Task: estimate the r2SCAN+rVV10 result for AgGaSeS (Cc, no. 9).
Answer: lattice thermal conductivity along a at 300 K by the Boltzmann equation in r2SCAN 0.63 W/(m K), lattice thermal conductivity along b at 300 K by the Boltzmann equation in r2SCAN 0.56 W/(m K), lattice thermal conductivity along c at 300 K by the Boltzmann equation in r2SCAN 0.69 W/(m K), free path beyond which half of the heat is carried at 300 K by the Boltzmann equation in r2SCAN 3.4 nm, mean lattice thermal conductivity with one isotope of each element at 300 K by the Boltzmann equation in r2SCAN 0.62 W/(m K) and share of the heat-carrying phonons' scattering that is by four-phonon collisions at 300 K by the Boltzmann equation in r2SCAN 31.6 %

Task: estimate the r2SCAN with independent particles and HSE06's gap, at long wavelengths result for carlfriesite (CaTe3O8) (gap: HSE06, wavelength: 589, thickness: 500).
Answer: long-wave refractive index by independent particles 2.10 and long-wave birefringence by independent particles 0.158
Experimentally, it has a refractive index of 2.095 (carlfriesite, single crystal, at 589 nm) and a size of the birefringence of 0.208 (at 589 nm, difference of the sodium-light indices of Williams and Gaines).

Task: estimate the DFT-r2SCAN result for Sc4GeS3 (I4/mmm).
Answer: density 3.90 g/cm³, energy above competing phases -6 meV/atom and states at Fermi level 0.37 per eV per atom

Task: estimate the an independent-particle absorption spectrum (r2SCAN, shifted to HSE06's gap) result for Cd3Te2Se (Cc).
Answer: calculated height of the onset of absorption above the band gap 0.06 eV, birefringence at 589 nm 0.019 and refractive index at 589 nm 2.89

Task: estimate the Slack's formula on r2SCAN's elastic constants result for Sr5Si2N6 (C2/c, no. 15).
Answer: lattice thermal conductivity at 300 K by Slack's formula 2.6 W/(m K)

Task: estimate the r2SCAN+U result for Cu5Zn6V6O26 (P-1, no. 2).
Answer: density 4.76 g/cm³ and energy above competing phases 16 meV/atom

Q: What does Boltzmann equation in r2SCAN, with Si's mass set to 112.4 give for CdSiP2 (I-42d) (temperature: 300, grain: 20, mass of: Si, mass: 112.4)?
A: The mean lattice thermal conductivity at 300 K by the Boltzmann equation in r2SCAN, with one element's mass changed is 17.61 W/(m K), the lattice thermal conductivity in its best direction at 300 K by the Boltzmann equation in r2SCAN, with one element's mass changed is 17.63 W/(m K), the lattice thermal conductivity in its worst direction at 300 K by the Boltzmann equation in r2SCAN, with one element's mass changed is 17.55 W/(m K), the ratio of the best direction's lattice thermal conductivity to the worst's at 300 K by the Boltzmann equation in r2SCAN, with one element's mass changed is 1.00, the mean lattice thermal conductivity with one isotope of each element at 300 K by the Boltzmann equation in r2SCAN, with one element's mass changed is 18.23 W/(m K) and the mean width of the phonons, as a share of their frequency, at 300 K by the Boltzmann equation in r2SCAN, with one element's mass changed is 0.57 %.

Task: estimate the r2SCAN+U result for ZnFe2O4 (Imma).
Answer: free path beyond which half of the heat is carried at 300 K by the Boltzmann equation in r2SCAN+U 116.5 nm, share of the heat-carrying phonons' scattering that is by four-phonon collisions at 300 K by the Boltzmann equation in r2SCAN+U 6.3 % and share of the lattice thermal conductivity in r2SCAN+U at 300 K that is left in grains of 50 nm 39.4 %

Q: What does r2SCAN+rVV10 give for zinc-blende CdS (F-43m, no. 216)?
A: The formation energy is -0.78 eV per atom.
In experiments on it, the formation enthalpy is -147.6 kJ/mol, or -0.7651 eV/atom (powder, 298 K, oxide melt drop solution calorimetry).

Q: What does DFT-r2SCAN give for SrNiSn (Pnma, no. 62)?
A: The density is 6.38 g/cm³, the energy above competing phases is 132 meV/atom, the cohesive energy is 3.63 eV/atom and the states at Fermi level is 0.56 per eV per atom.

Task: estimate the r2SCAN+rVV10 result for Ta7S12 (C2/m).
Answer: calculated band gap of a free layer 0.00 eV

Q: What does Meep, on r2SCAN with the gap of HSE06 give for SrBi2Nb2O9 (Cmc21)?
A: The wire-grid extinction ratio at 248 nm is 11.4 dB and the wire-grid transmittance at 248 nm is 57 %.

Q: What does DFT-HSE06 give for double perovskite Ca2ScSbO6?
A: The lattice thermal conductivity in its best direction at 300 K by the Boltzmann equation in HSE06 is 7.09 W/(m K).

Q: What does DFT-r2SCAN give for AlZr4N3 (P63/mmc, no. 194)?
A: The plasma energy in r2SCAN is 2.58 eV, the resistivity at 300 K of a square wire 8 nm wide in r2SCAN is 79.3 μΩ cm, the phonon-limited resistivity at 77 K by Ziman's formula is 5.60 μΩ cm, the Drude lifetime of the electrons at 300 K in r2SCAN is 11.5 fs, the rise of the phonon-limited resistivity with temperature at 300 K in r2SCAN is 0.438 % per K and the ratio of the highest to the lowest resistivity by direction in r2SCAN is 1.15.

Task: estimate the DFT-r2SCAN result for Pd2SbTe (P-6m2, no. 187).
Answer: spin polarisation of the current, negative for the minority spin 0.00 %, lowest plasma frequency of any direction 5.34 eV, highest plasma frequency of any direction 5.63 eV, resistivity times mean free path 12.3 10⁻¹⁶ Ω m², resistivity times mean free path, along the best axis 12.0 10⁻¹⁶ Ω m² and resistivity times mean free path, along the worst axis 12.8 10⁻¹⁶ Ω m²

Task: estimate the r2SCAN+U+rVV10 result for Fe-langasite Sr3Fe3SbSi2O14 (remark: the magnetic order is undecided).
Answer: largest atomic moment 3.83 μB, magnetisation 0.19 T and lead of parallel spins over the best other order -16 meV per magnetic atom
Measurements on it find an ordered moment of 4.31 μB (for Fe, 1.8 K, neutron powder diffraction).

Task: estimate the DFT-r2SCAN result for YZrGa3(0 1 0) surface (Cmcm, no. 63).
Answer: surface energy 1.61 J/m²

Task: estimate the Boltzmann equation in r2SCAN result for geikielite (MgTiO3).
Answer: share of the lattice thermal conductivity that is tunnelling between modes at 300 K by the Boltzmann equation in r2SCAN 5.00 %, ratio of the best direction's lattice thermal conductivity to the worst's at 300 K by the Boltzmann equation in r2SCAN 1.08, lattice thermal conductivity in its worst direction at 300 K by the Boltzmann equation in r2SCAN 11.33 W/(m K), mean width of the phonons, as a share of their frequency, at 300 K by the Boltzmann equation in r2SCAN 1.80 %, mean lattice thermal conductivity at 300 K by the Boltzmann equation in r2SCAN 11.95 W/(m K) and mean lattice thermal conductivity in r2SCAN at 300 K in grains of 20 nm 4.84 W/(m K)
Experiment gives MgTiO3 (R-3) a thermal conductivity of 6.7 W/(m K) (ceramic, 298 K, 1.7% porosity).

Q: What does DFT-r2SCAN give for the (113) surface of Mg6Au (Cmcm)?
A: The work function is 3.65 eV.

Q: What does r2SCAN0 give for Sr3GeO5 (P4/ncc, no. 130)?
A: The net magnetic moment is 0.00 μB per atom.

Q: What does ensemble Monte Carlo (on r2SCAN's valleys corrected by HSE06) give for SrHg2Se2S (Cmc21) (remark: with imaginary phonons left out, with the atoms held under strain)?
A: The fall of the electrons' velocity between the field of its maximum and twice that field is 33 %, the maximum drift velocity of electrons is 0.96 10⁷ cm/s, the field at which electrons reach 90% of their maximum velocity is 46 kV/cm, the electron mobility along the field by Monte Carlo is 200 cm²/(V s), the field at the electrons' peak velocity is 61 kV/cm and the mean energy of electrons at 100 kV/cm is 0.549 eV.

Task: estimate the Boltzmann equation in r2SCAN result for Cd5Te4S (R3m, no. 160).
Answer: share of the lattice thermal conductivity that is tunnelling between modes at 300 K by the Boltzmann equation in r2SCAN 3.00 %, ratio of the best direction's lattice thermal conductivity to the worst's at 300 K by the Boltzmann equation in r2SCAN 1.04, lattice thermal conductivity in its worst direction at 300 K by the Boltzmann equation in r2SCAN 3.51 W/(m K), mean width of the phonons, as a share of their frequency, at 300 K by the Boltzmann equation in r2SCAN 3.10 % and mean lattice thermal conductivity in r2SCAN at 300 K 3.6 W/(m K)

Task: estimate the Boltzmann equation in r2SCAN, with Ta's mass set to 49 result for wolframite InTaO4 (P2/c, no. 13) (temperature: 300, grain: 20, mass of: Ta, mass: 49.0).
Answer: mean lattice thermal conductivity in grains of 20 nm at 300 K by the Boltzmann equation in r2SCAN, with one element's mass changed 4.40 W/(m K)

Task: estimate the DFT-r2SCAN result for Ti5Ru (P4/mmm, no. 123).
Answer: mean ε2 of the transitions between bands from 800 to 2500 nm 40.7, mean absorption of a small sphere in water from 700 to 1350 nm 5.8 μm² per μm³ and mean absorption of a small sphere in water from 400 to 700 nm 10.9 μm² per μm³